Simulation summary

PBE gives yttrium nitride (P6₃/mmc) (NiAs-type starting geometry) an average volume per atom of 15.1 A^3/atom. Experimentally, YN (Fm-3m) has a volume of 14.65 Å³/atom (diffraction). PET-OMat-S (machine-learned potential) predicts that CuCo4Ni3 (P-4m2) has an average volume per atom of 10.9 A^3/atom. GFN1-xTB (tight binding) gives In4PAs2Sb (Pmm2) an average volume per atom of 29.0 A^3/atom. LDA predicts that Ru₂NiAl₃ (Cmmm) (biaxially strained by +1.5% in the (001) plane) has an average volume per atom of 12.7 A^3/atom.